First-principles data

MoW3S4Se4 (Pm) by r²SCAN+D3(BJ) => volume 19.2 Å³/atom
VCsBr3 (P63/mmc), (11-20) face, d_slab = 11.2 Å by DFT (PBEsol) (remark: not the ground state) => surface energy 0.15 J/m2
GaInSb2 (P3m1) by DFT (PBEsol) => bulk modulus 46 GPa
Sn5SiC6 (P31m), phosphorus atom occupying a carbon lattice site (P_C) (site 3 of 3), site fraction 1/18 by SevenNet-0 (machine-learned potential) => substitution energy -0.36 eV
GaInScN3 (P3m1), neutral missing nitrogen atom (v_N) (next to 3 In and 3 Sc), supercell size: 24 atoms, reference: pure elements by PET-OMat-S (machine-learned potential) => formation energy 2.23 eV
Zr6FeS2 (P-62m) by MACE-MPA-0 (machine-learned potential) => volume 18.3 Å³/atom
ε-GaSe, iodine atom occupying a selenium lattice site (I_Se) (site 2 of 2), -0.75% (0001) epitaxial strain, dopant fraction 1/16 by PBE+D3(BJ) => theoretical widest gap near the Fermi level 0.790 eV, theoretical gap between filled and empty levels 0.000 eV [expt.: undoped GaSe (hexagonal layered, P-6m2): band gap = 2.01 eV (300 K, photoluminescence)]
tetragonal WSi2, ε_biaxial = -0.5%, strain plane (001) by AM05 => density of states within about 0.4 eV of the Fermi level 0.129 states/eV per atom
wurtzite GaSb (P63mc), (11-20) face, d_slab = 12.9 Å by DFT-LDA => theoretical smallest direct gap 0.796 eV [expt.: GaSb (P63mc): band gap = 0.84 eV (nanostructure, monochromated valence EELS onset)]
AlInO3 (Cm) by SevenNet-0 (machine-learned potential) => bulk modulus 96 GPa
Y2TaNbO8 (P-1) by SevenNet-0+D3(BJ) (machine-learned potential) => volume 13.3 Å³/atom
AlGa3N2P2 (P3m1) by DFT (PBEsol) => bulk modulus 115 GPa
WMoS4 (Cm), sheet, 1 layer by HSE06@PBE => ionization potential 5.97 eV
InAlNSb (P3m1), neutral Al-on-Sb antisite, 36-atom cell, from the pure elements by PET-OMAD-S (machine-learned potential) => formation energy 1.10 eV
V4Ta (C2/m), (110) face, d_slab = 8.1 Å by DFT (PBE) => work function 4.20 eV
InGaS2 (P-3m1), sheet, 1 layer by r²SCAN+D3(BJ) => cleavage energy 0.26 J/m2
Hf2SrBaO6 (Fm-3m) by DFT (PBE) => electron effective mass 0.48 m_e
As2Se3 (C2/m), sheet, 2 layers by DFT-LDA => theoretical smallest direct gap 0.726 eV [expt.: bulk As2Se3 (phase not stated): smallest direct gap = 2.0 eV (single crystal, 300 K, optical absorption)]
InCuTe2 (P-4m2), two-dimensional structure, layer count 2 by HSE06 hybrid DFT => ionization potential 4.93 eV
TaW2N3 (P-6m2), neutral W vacancy, 24-atom cell, from the pure elements by DFT (PBE) => formation energy -2.13 eV
CoFe2O3 (I4/mmm) by DFT (PBE) => density of states within about 0.2 eV of the Fermi level 0.731 states/eV per atom, spin polarisation near the Fermi level -98.23 %, largest spin moment on one atom 3.680 μB
GaInN2 (Cm), (010) face, d_slab = 5.1 Å by r2SCAN meta-GGA => electron affinity 4.69 eV
fcc Ru, neutral boron interstitial defect (B_i), 36-site supercell by r2SCAN meta-GGA => density of states within about 0.4 eV of the Fermi level 0.985 states/eV per atom
NbSiC2 (Pm) by r2SCAN meta-GGA => density of states within about 0.4 eV of the Fermi level 0.290 states/eV per atom
SiV2MoO10 (P-4), two-dimensional structure, layer count 2 by vdW-DF-C09 => electron affinity 6.57 eV
ScSe, (110)-oriented film, with a thickness of about 12 Å by DFT (PBE) => theoretical band gap 0.00 eV
Al4CuIr (I422), (100) face, d_slab = 12.1 Å by r2SCAN meta-GGA => work function 4.35 eV
cubic K2SiF6 (Fm-3m), (110) face, d_slab = 11.4 Å by r²SCAN+D4 => electron affinity 0.80 eV
NbTa4N5 (Amm2) by DFT (PBE) => density of states within about 0.4 eV of the Fermi level 0.069 states/eV per atom
NiAs-type CrTe, (10-10) face, d_slab = 3.5 Å by DFT-LDA (remark: doubtful: it includes the strain energy of another functional's geometry) => surface energy 0.65 J/m2
A7 Sb, neutral carbon interstitial defect (C_i), 32-site supercell by DFT-LDA => density of states within about 0.4 eV of the Fermi level 0.348 states/eV per atom
Ag3Li (P63/mmc), neutral missing lithium atom (v_Li), 24-site supercell by DFT (PBEsol) => mean outward shift of the defect site's first shell of neighbours -0.016 Å, largest shift of a host atom 0.017 Å